Computed values

- KBaPS₄ in Pnma, orthorhombic: G0W0 from r²SCAN calculated electronic energy gap Eg in the G0W0 approximation 4.29 eV
- InSeS in P2₁/c, monoclinic: G0W0 from r²SCAN calculated electronic energy gap Eg in the G0W0 approximation 1.66 eV
- HgGa₄Sb₄Te in R3m, rhombohedral: G0W0 from r²SCAN calculated electronic energy gap Eg in the G0W0 approximation 0.46 eV
- PbAs₂O₆ in P-31m, trigonal: G0W0 from r²SCAN calculated electronic energy gap Eg in the G0W0 approximation 4.67 eV
- Bi₆SeO₁₂ in R-3, rhombohedral: G0W0 from r²SCAN calculated electronic energy gap Eg in the G0W0 approximation 3.22 eV
- BaZn(SeO₃)₂ in P2₁/c, monoclinic: G0W0 from r²SCAN calculated electronic energy gap Eg in the G0W0 approximation 6.53 eV; vs observed: BaZn(SeO3)2 (phase not stated): optical gap 3.8 eV (monoclinic)
- CdAlBiTe in R3m, rhombohedral: G0W0 from r²SCAN calculated electronic energy gap Eg in the G0W0 approximation 0.79 eV
- BiSe₂ in C2/m, monoclinic: G0W0 from r²SCAN calculated electronic energy gap Eg in the G0W0 approximation 1.13 eV
- BaSr3Ti4O12 in Im-3m: G0W0 from r²SCAN calculated electronic energy gap Eg in the G0W0 approximation 3.62 eV; vs observed: Ba0.25Sr0.75TiO3 (alloy, Pm-3m): band gap 3.4 eV (film, UV-vis spectrophotometry)
- ordered Ga₀.₅Al₀.₅Sb in I-42d, tetragonal: G0W0 from r²SCAN calculated electronic energy gap Eg in the G0W0 approximation 1.56 eV
- Ca₂TiO₄ in Pbam, orthorhombic, atoms: as cut: G0W0 from r²SCAN calculated electronic energy gap Eg in the G0W0 approximation 4.87 eV
- ZnAlSbTe in Pmm2, orthorhombic: G0W0 from r²SCAN calculated electronic energy gap Eg in the G0W0 approximation 1.61 eV
- Ba₂CdTe₃ in Pnma, orthorhombic: G0W0 from r²SCAN calculated electronic energy gap Eg in the G0W0 approximation 2.69 eV
- MgAl₂GeN₄ in I-42m, tetragonal: G0W0 from r²SCAN calculated electronic energy gap Eg in the G0W0 approximation 5.37 eV
- Bi₂Te₂S in Pnma, orthorhombic: G0W0 from r²SCAN calculated electronic energy gap Eg in the G0W0 approximation 1.00 eV; vs observed: Bi2Te2S (R-3m): band gap 0.22 eV (polycrystal, from the Seebeck coefficient against temperature)
- Cd4ZnTe5 in I-4: G0W0 from r²SCAN calculated electronic energy gap Eg in the G0W0 approximation 1.90 eV; vs observed: Cd0.8Zn0.2Te (alloy, F-43m): optical gap 1.57 eV (300 K, transmission cut-on energy, optical transmission)
- Cd5OS4 in I-4: G0W0 from r²SCAN calculated electronic energy gap Eg in the G0W0 approximation 1.88 eV
- 1T-ZrSe2 in P-3m1: G0W0 from r²SCAN calculated electronic energy gap Eg in the G0W0 approximation 1.31 eV; vs observed: band gap 1.2 eV (1T)
- alpha-AlPO₄: G0W0 from r²SCAN calculated electronic energy gap Eg in the G0W0 approximation 9.77 eV; vs observed: AlPO4 (phase not stated): optical gap 8.1 eV
- InAsSe3 in Cmc21: G0W0 from r²SCAN calculated electronic energy gap Eg in the G0W0 approximation 1.13 eV
- MgZrN₂ in I4₁/amd, tetragonal: G0W0 from r²SCAN calculated electronic energy gap Eg in the G0W0 approximation 1.66 eV
- ZnTe in F-43m: G0W0 from r²SCAN calculated electronic energy gap Eg in the G0W0 approximation 2.62 eV; vs observed: band gap 2.26 eV
- SrEr₂O₄ in Pnma, orthorhombic: G0W0 from r²SCAN (remark: 4f levels left out) calculated electronic energy gap Eg in the G0W0 approximation 6.17 eV
- BiGaSe₃ in Ama2, orthorhombic: G0W0 from r²SCAN calculated electronic energy gap Eg in the G0W0 approximation 2.04 eV
- zircon-type YAsO4 in I41/amd: G0W0 from r²SCAN calculated electronic energy gap Eg in the G0W0 approximation 7.19 eV
- AlSiO₃ in P-31m, trigonal: G0W0 from r²SCAN calculated electronic energy gap Eg in the G0W0 approximation 8.46 eV
- orthorhombic ZnGeN₂, against: GaN: G0W0 from r²SCAN calculated electronic energy gap Eg in the G0W0 approximation 3.50 eV; vs observed: band gap 3.3 eV (orthorhombic, direct)
- MgTaO₄ in P-1, triclinic: G0W0 from r²SCAN calculated electronic energy gap Eg in the G0W0 approximation 5.60 eV
- Hg₄BeSe₅ in I-4, tetragonal: G0W0 from r²SCAN calculated electronic energy gap Eg in the G0W0 approximation 0.52 eV
- Pr₃NbO₄Cl₆ in P6₃/m, hexagonal: G0W0 from r²SCAN (remark: 4f levels left out) calculated electronic energy gap Eg in the G0W0 approximation 5.61 eV
- Ca₃Al₃N₅ in P-1, triclinic: G0W0 from r²SCAN calculated electronic energy gap Eg in the G0W0 approximation 4.30 eV
- MgHgSn₂P₄ in I-4, tetragonal: G0W0 from r²SCAN calculated electronic energy gap Eg in the G0W0 approximation 1.38 eV